When La₁₂IrIn₄ (Im3̄m) (nonmagnetic calculation) is calculated with r2SCAN meta-GGA, the atomic volume is 32.5 Å³/atom.
When Li2Cd2S3 (R-3m) is calculated with r2SCAN+rVV10, the atomic volume is 17.9 Å³/atom.
We ran r2SCAN meta-GGA on SrZnAsH (P4/nmm) and found that its atomic volume is 18.9 Å³/atom.
We ran r2SCAN meta-GGA on Hf₃Sb₂ (I4/mmm) and found that its atomic volume is 22.9 Å³/atom.
When Mg₅Zn₄O₉ (C2/m) is calculated with r2SCAN meta-GGA, the atomic volume is 9.5 Å³/atom.
We ran r2SCAN meta-GGA on Nd2O3 (Ia-3) and found that its atomic volume is 17.3 Å³/atom. Experimentally, it has a volume of 16.97 Å³/atom (diffraction).
We ran r2SCAN+rVV10 on Li₅Si₂ (R3̄m) and found that its atomic volume is 14.2 Å³/atom.
We ran r2SCAN meta-GGA on Ru8CuAl (P2/m) and found that its atomic volume is 13.4 Å³/atom.
When PrC₁₂Br₂ (Immm) is calculated with r2SCAN+rVV10, the atomic volume is 14.1 Å³/atom.
When scheelite-type BaWO₄ is calculated with r2SCANh, the atomic volume is 16.8 Å³/atom.
When Nb₂Se₃S₃ (P1̄) is calculated with r2SCAN meta-GGA, the atomic volume is 21.6 Å³/atom.
When MgMoO₄ (P1̄) is calculated with r2SCAN+rVV10, the atomic volume is 14.2 Å³/atom. Experiment gives MgMoO4 (C2/m) a volume of 13.23 Å³/atom (293 K, diffraction).
We ran r2SCAN meta-GGA on Ni₇Al₆Si₂ (R3̄m) and found that its atomic volume is 12.0 Å³/atom.
When Ga₂S₃ (P3̄m1) is calculated with r2SCAN+rVV10, the atomic volume is 20.3 Å³/atom. As measured, Ga2S3 (Cc) has a volume of 21.34 Å³/atom (294 K, diffraction).
We ran r2SCAN meta-GGA on Ba₆PdCu (P3̄1c) and found that its atomic volume is 51.6 Å³/atom.
When LaDyO₃ (Pnma) is calculated with r2SCAN meta-GGA, the atomic volume is 15.3 Å³/atom.